compound  symmetry  system  theory  remark  result  experiment
mitrofanovite Pt3Te4  R-3m  -  vdW-DF-cx  -  mean atomic volume 23.3 Å^3/atom  volume = 23.21 Å³/atom (diffraction)
phenacite-type germanium nitride  -  -  the study of doping limits (r2SCAN, against HSE06's band edges)  -  E$_C$ − E$_F$ at the n-type doping limit -0.47 eV; E$_{pin}$(p-type) − E$_{VBM}$ 0.34 eV; larger of the n-type and p-type doping limits 0.34 eV  -
lutetium niobium vanadium carbide (Lu$_7$Nb$_8$VC$_{16}$)  #2  compare: mixture  PBEsol against the same mixture relaxed again  -  ΔE vs. competing-phase mixture (PBEsol) 33 meV atom⁻¹  -
TmMnO3  P63cm  neutral O vacancy  r2SCAN  4f moments left out  vacancy-induced change in total magnetic moment 0.00 μ_B  -
bismuth molybdenum oxide (Bi$_6$MoO$_{12}$)  #148  -  HSE06  -  calculated band gap 2.68 eV  -
magnesium zinc oxide (MgZn$_3$O$_4$)  #8  -  r2SCAN  -  calculated E$_g$ (direct) 1.82 eV  Mg0.25Zn0.75O (alloy, wurtzite, P63mc): band gap = 3.8 eV (film, 300 K, optical absorption)
Ag8In7HfTe8Se8  C2  -  r2SCAN+rVV10  the magnetic order is undecided  net magnetization 0.00 μ_B/atom  -
Re$_2$RhPt$_8$ intermetallic  #12  -  r2SCAN  -  net magnetization 0.00 μ_B/atom  -
ZrTi5N6  C2/m  (131) surface  the study of adsorption in HSE06+D4 (starting from r2SCAN's structures)  -  ΔE$_{ads}$ of H (HSE06-D4) -0.19 eV; energy of adsorption of OH from the D4-corrected HSE06 hybrid functional -1.67 eV; E$_{ads}$(H) − E$_{ads}$(OH) (HSE06+D4) 1.47 eV  -
wurtzite zinc oxide  -  Cu$_{\mathrm{Zn}}$  r2SCAN, against HSE06's band edges  -  E$_C$ − E$_D$ 1.57 eV; min(E$_T$ − E$_V$, E$_C$ − E$_T$) for the deepest defect level 0.95 eV; peak emission energy E$_{em}$ of the defect 1.21 eV; classical capture barrier height in the configuration coordinate diagram 0.98 eV  -
bismuth indium telluride (BiInTe$_2$)  #160  -  PBEsol  -  bulk modulus 32 GPa  -
lutetium tungsten oxide (Lu$_6$WO$_{12}$)  #148  -  r2SCAN+rVV10  -  elongation ratio of the Wulff shape 1; flatness of the minimum-surface-energy crystal shape 1.16; relative area of the most exposed facet family in the Wulff construction 60 %; average surface energy of the equilibrium crystal shape 1.303 J/m^2; 5 nm particle formation energy -3.513 eV per atom; sphericity of the Wulff shape 0.87  -
NaInO2  R-3m  -  QSGW with the vertex  -  vertex-corrected QSGW band gap 5.06 eV; minimum direct band gap from QSGW with vertex corrections 5.14 eV  band gap = 3.9 eV (rhombohedral delafossite, powder, diffuse reflectance spectroscopy), band gap = 3.9 eV (powder)
lanthanum niobium nitride (LaNbN$_2$)  #194  neutral V$_{\mathrm{N}}$  r2SCAN  -  vacancy-induced change in total magnetic moment 0.00 μ_B  -
Sr8Bi11PO38  P2  -  r2SCANh  -  calculated band gap with SOC 1.47 eV; D$_{calc}$ 6.87 g/cm³; energy relative to the most stable decomposition products 131 meV atom⁻¹  -
zirconium iron silicide (Zr$_2$Fe$_3$Si)  #194  (21$\bar{3}$0) facet  r2SCAN  -  surface energy 2.43 J/m^2  -
zirconium tungstate  #198  Bi$_{\mathrm{Zr}}$  the study of a defect (r2SCAN, against HSE06's band edges)  -  ΔE$_f$ of the defect at midgap under optimal growth conditions for its formation 1.09 eV  -
sodium zinc phosphide (NaZnP)  #129  -  r2SCAN  -  calculated E$_g$ (direct) 1.21 eV  -
Y$_3$Pd$_2$In$_3$ intermetallic  #63  -  r2SCAN  -  bulk modulus 82 GPa  -
tantalum germanide (TaGe)  #198  temperature: 1600  PET-MAD, by classical dynamics  -  average coefficient of linear thermal expansion between 300 K and 1600 K from MD simulations using a universal machine-learning potential 10.2 ppm/°C  -
La$_3$PtSn intermetallic  #62  (101) facet  r2SCAN+rVV10  -  work function 2.53 eV  -
Ca6Co6IBr2  P-6m2  (0001) surface  r2SCAN  -  surface energy 0.29 J/m^2  -
Zr$_5$Sb$_3$O  #193  -  r2SCAN  -  D$_{calc}$ 7.87 g/cm³; energy relative to the most stable decomposition products 84 meV atom⁻¹; cohesive energy 5.53 eV per atom; total DOS at the Fermi energy 0.41 per eV per atom  -
BaIn$_4$ intermetallic  #139  (100) facet  r2SCAN  on (100), N next to Ba, H to Ba and In  r2SCAN activation energy for NH$_3$ dissociation from the gas phase 0.76 eV; dissociation barrier of adsorbed NH$_3$ (r2SCAN) 1.46 eV; TS energy for NH$_3$ bond scission calculated with the r2SCAN meta-GGA 0.759 eV  -
titanium tin oxide (Ti$_2$Sn$_3$O$_{10}$)  #136  -  r2SCAN  -  shear modulus G 104 GPa; elastic modulus 270 GPa  -
MgZr(BO3)2  R-3  -  r2SCAN+rVV10  -  E$_{form}$ -3.08 eV per atom  -
praseodymium rhodium iodide (PrRhI)  #164  -  r2SCAN+rVV10  4f levels left out  calculated band gap 0.00 eV  -
TiNiAs  Pnma  -  r2SCAN  -  shear modulus G 72 GPa; elastic modulus 190 GPa  -
Heusler Co2MnSb  Fm-3m  -  r2SCAN  -  D$_{calc}$ 9.18 g/cm³; energy relative to the most stable decomposition products -9 meV atom⁻¹; cohesive energy 3.97 eV per atom; total DOS at the Fermi energy 0.20 per eV per atom  -
fluorite-type platinum dialuminide  #225  -  r2SCANh  -  D$_{calc}$ 8.08 g/cm³; energy relative to the most stable decomposition products -10 meV atom⁻¹  density = 7.963 g/cm³ (X-ray)
LiNbTeO$_6$(01$\bar{1}$2)  #146  -  r2SCAN  may be polar  surface energy 1.31 J/m^2  -
Ca$_3$Ta$_4$O$_{12}$F$_2$  #166  -  HSE06  -  calculated E$_g$ (direct) 5.37 eV  -